Computed values

GeSi₇ (space group P4̄3m, no. 215)
functional: PET-OMat-S (machine-learned potential)
polycrystalline shear modulus in the Voigt-Reuss-Hill approximation: 58.85 GPa
aggregate Young's modulus Y (VRH): 143.1 GPa
elastic tensor component C11: 143.2 GPa
elastic tensor component C12: 54.11 GPa
elastic tensor component C44: 70.94 GPa
Poisson's ratio ν_H in the Hill approximation: 0.215

dimagnesium carbide (space group Fm3̄m, no. 225)
functional: r²SCAN
polycrystalline shear modulus in the Voigt-Reuss-Hill approximation: 89.64 GPa
aggregate Young's modulus Y (VRH): 207.2 GPa
elastic tensor component C11: 303.6 GPa
elastic tensor component C12: -1.23 GPa
elastic tensor component C44: 61.89 GPa

AgAlCuPt (space group Pmmm, no. 47)
functional: MACE-MPA-0 (machine-learned potential)
polycrystalline shear modulus in the Voigt-Reuss-Hill approximation: 49.24 GPa
aggregate Young's modulus Y (VRH): 133.2 GPa
Poisson's ratio ν_H in the Hill approximation: 0.353
v_L (polycrystal): 4.404 km s⁻¹
transverse sound velocity v_t of the polycrystalline aggregate: 2.100 km s⁻¹
elastic Debye temperature θ_D: 287.5 K

Mg2SnGeO6 (space group R3)
functional: rigid-ion Morse (force field)
polycrystalline shear modulus in the Voigt-Reuss-Hill approximation: 78.97 GPa
aggregate Young's modulus Y (VRH): 204.3 GPa
elastic tensor component C11: 328.6 GPa
elastic tensor component C12: 130.4 GPa
elastic tensor component C13: 85.15 GPa
elastic tensor component C33: 251.3 GPa

silicon-III
functional: r²SCAN
polycrystalline shear modulus in the Voigt-Reuss-Hill approximation: 76.12 GPa
aggregate Young's modulus Y (VRH): 179.1 GPa
ΔE relative to C2/m: 104.1 meV/atom
Poisson's ratio ν_H in the Hill approximation: 0.176
Vickers hardness (empirical model): 11.49 GPa
v_L (polycrystal): 8.748 km s⁻¹
measured: Si (Fd-3m): shear modulus 66.2 GPa, Young's modulus 163 GPa, longitudinal speed of sound 9050 m/s (average value); Si (amorphous): Poisson's ratio 0.22 (298 K); Si (cubic, Fd-3m): Knoop hardness 11.28 GPa (298 K)

CGePb₂ (space group Cm, no. 8)
functional: PET-OMat-S (machine-learned potential)
polycrystalline shear modulus in the Voigt-Reuss-Hill approximation: 10.64 GPa
aggregate Young's modulus Y (VRH): 29.29 GPa

AgH₂LiO₂ (space group Pma2, no. 28)
functional: SevenNet-0 (machine-learned potential)
remark: doubtful: it relaxed to a cell whose proportions differ from the given one's by over 8%
polycrystalline shear modulus in the Voigt-Reuss-Hill approximation: 15.25 GPa
aggregate Young's modulus Y (VRH): 38.83 GPa
Poisson's ratio ν_H in the Hill approximation: 0.273
v_L (polycrystal): 3.519 km s⁻¹
transverse sound velocity v_t of the polycrystalline aggregate: 1.966 km s⁻¹
elastic Debye temperature θ_D: 298.1 K

CdLi₂SiTe₄ (space group I4̄, no. 82)
functional: MACE-MPA-0 (machine-learned potential)
polycrystalline shear modulus in the Voigt-Reuss-Hill approximation: 10.29 GPa
aggregate Young's modulus Y (VRH): 27.04 GPa
elastic tensor component C11: 34.59 GPa
elastic tensor component C12: 16.44 GPa
elastic tensor component C13: 21.05 GPa
elastic tensor component C33: 32.18 GPa

Al₃CuNi (space group P3m1, no. 156)
functional: SevenNet-0 (machine-learned potential)
polycrystalline shear modulus in the Voigt-Reuss-Hill approximation: 34.41 GPa
aggregate Young's modulus Y (VRH): 94.66 GPa
elastic tensor component C11: 171.4 GPa
elastic tensor component C12: 108.3 GPa
elastic tensor component C13: 91.96 GPa
elastic tensor component C33: 215.6 GPa

HfMoN2 (space group P-3m1)
functional: PET-OMAD-S (machine-learned potential)
polycrystalline shear modulus in the Voigt-Reuss-Hill approximation: 153.3 GPa
aggregate Young's modulus Y (VRH): 389.7 GPa
elastic tensor component C11: 419.3 GPa
elastic tensor component C12: 147.2 GPa
elastic tensor component C13: 226.3 GPa
elastic tensor component C33: 594.0 GPa

alpha-V2O5 (space group Pmmn)
functional: PBEsol
polycrystalline shear modulus in the Voigt-Reuss-Hill approximation: 30.57 GPa
aggregate Young's modulus Y (VRH): 77.85 GPa
Poisson's ratio ν_H in the Hill approximation: 0.273
v_L (polycrystal): 5.373 km s⁻¹
transverse sound velocity v_t of the polycrystalline aggregate: 3.001 km s⁻¹

AlAs₂Ga₂Sb (space group I4̄m2, no. 119)
functional: PET-OMAD-S (machine-learned potential)
polycrystalline shear modulus in the Voigt-Reuss-Hill approximation: 33.10 GPa
aggregate Young's modulus Y (VRH): 83.46 GPa
elastic tensor component C11: 108.0 GPa
elastic tensor component C12: 24.05 GPa
elastic tensor component C13: 43.64 GPa
elastic tensor component C33: 84.69 GPa

AgFe (space group P4/mmm, no. 123), using the FePt cell parameters
functional: EAM (force field)
polycrystalline shear modulus in the Voigt-Reuss-Hill approximation: 59.18 GPa
aggregate Young's modulus Y (VRH): 161.6 GPa
elastic tensor component C11: 301.5 GPa
elastic tensor component C12: 114.8 GPa
elastic tensor component C13: 186.1 GPa
elastic tensor component C33: 225.0 GPa

AlCs₂F₆Na (space group Fm3̄m, no. 225), using the Cs₂NaFeF₆ cell parameters
functional: LDA
polycrystalline shear modulus in the Voigt-Reuss-Hill approximation: 19.82 GPa
aggregate Young's modulus Y (VRH): 51.76 GPa
elastic tensor component C11: 58.96 GPa
elastic tensor component C12: 37.04 GPa
elastic tensor component C44: 29.47 GPa

rock-salt ZrC (space group Fm-3m)
functional: PET-MAD-S 1.6 (machine-learned potential)
polycrystalline shear modulus in the Voigt-Reuss-Hill approximation: 155.4 GPa
aggregate Young's modulus Y (VRH): 374.0 GPa
elastic tensor component C11: 450.6 GPa
elastic tensor component C12: 90.10 GPa
elastic tensor component C44: 140.7 GPa
measured: shear modulus 172 GPa (single crystal, 298 K), Young's modulus 400 GPa (ceramic, typical value), C11 472 GPa (single crystal, 298 K, carbon-deficient, ZrC0.89 to ZrC0.94), C12 100 GPa (roughly, at room temperature, from phonon dispersion curves), C44 159.3 GPa (cubic, single crystal, 298 K)

AlRu₂W (space group P4/mmm, no. 123)
functional: SevenNet-l3i5 (machine-learned potential)
remark: doubtful: it relaxed to a cell whose proportions differ from the given one's by over 8%
polycrystalline shear modulus in the Voigt-Reuss-Hill approximation: 46.40 GPa
aggregate Young's modulus Y (VRH): 128.8 GPa
elastic tensor component C11: 211.2 GPa
elastic tensor component C12: 183.0 GPa
elastic tensor component C13: 172.4 GPa
elastic tensor component C33: 256.6 GPa

In3As2Sb (space group Imm2)
functional: PET-OMAD-S (machine-learned potential)
polycrystalline shear modulus in the Voigt-Reuss-Hill approximation: 22.71 GPa
aggregate Young's modulus Y (VRH): 58.88 GPa
Poisson's ratio ν_H in the Hill approximation: 0.296
Vickers hardness (empirical model): 3.430 GPa
v_L (polycrystal): 3.729 km s⁻¹
transverse sound velocity v_t of the polycrystalline aggregate: 2.007 km s⁻¹

Si₈TaTi₃Zr₄ (space group Pm, no. 6)
functional: MACE-MPA-0 (machine-learned potential)
polycrystalline shear modulus in the Voigt-Reuss-Hill approximation: 98.37 GPa
aggregate Young's modulus Y (VRH): 243.6 GPa

Hf2ZrN2 (space group R3m)
functional: SevenNet-0 (machine-learned potential)
polycrystalline shear modulus in the Voigt-Reuss-Hill approximation: 53.55 GPa
aggregate Young's modulus Y (VRH): 145.9 GPa
elastic tensor component C11: 287.5 GPa
elastic tensor component C12: 151.7 GPa
elastic tensor component C13: 125.3 GPa
elastic tensor component C33: 228.6 GPa

alpha-arsenic
functional: r2SCAN+rVV10
polycrystalline shear modulus in the Voigt-Reuss-Hill approximation: 30.10 GPa
aggregate Young's modulus Y (VRH): 73.46 GPa
ΔE relative to Cmce: -4.46 meV/atom
Poisson's ratio ν_H in the Hill approximation: 0.220
measured: Young's modulus 39 GPa

Bi₂Na (space group Fd3̄m, no. 227)
functional: SevenNet-0 (machine-learned potential)
polycrystalline shear modulus in the Voigt-Reuss-Hill approximation: 4.48 GPa
aggregate Young's modulus Y (VRH): 12.71 GPa
elastic tensor component C11: 28.73 GPa
elastic tensor component C12: 24.92 GPa
elastic tensor component C44: 7.84 GPa
Poisson's ratio ν_H in the Hill approximation: 0.419

AlBNP (space group P3m1)
functional: SevenNet-0 (machine-learned potential)
polycrystalline shear modulus in the Voigt-Reuss-Hill approximation: 41.77 GPa
aggregate Young's modulus Y (VRH): 112.7 GPa
elastic tensor component C11: 184.9 GPa
elastic tensor component C12: 91.50 GPa
elastic tensor component C13: 89.20 GPa
elastic tensor component C33: 212.9 GPa

Hg₂SSe (space group P3m1, no. 156)
functional: Stillinger-Weber (force field)
polycrystalline shear modulus in the Voigt-Reuss-Hill approximation: 21.30 GPa
aggregate Young's modulus Y (VRH): 57.09 GPa
elastic tensor component C11: 89.76 GPa
elastic tensor component C12: 46.85 GPa
elastic tensor component C13: 42.13 GPa
elastic tensor component C33: 93.57 GPa

sodium chloride, using the AgCl cell parameters
functional: MACE-MPA-0 (machine-learned potential)
polycrystalline shear modulus in the Voigt-Reuss-Hill approximation: 15.56 GPa
aggregate Young's modulus Y (VRH): 38.77 GPa
elastic tensor component C11: 53.62 GPa
elastic tensor component C12: 11.33 GPa
elastic tensor component C44: 12.65 GPa
Poisson's ratio ν_H in the Hill approximation: 0.246
measured: unstrained NaCl (Fm-3m): C12 12.6 GPa (single crystal), Poisson's ratio 0.26 (single crystal, 300 K, isotropic average of handbook single-crystal elastic constants); unstrained NaCl (cubic, Fm-3m): C11 49.47 GPa (single crystal, 298 K); unstrained NaCl (rock salt, Fm-3m): shear modulus 14.5 GPa (300 K, Hill average of measured single-crystal elastic constants, Brillouin scattering), Young's modulus 40 GPa; unstrained NaCl (rock-salt, Fm-3m): C44 13 GPa (298 K)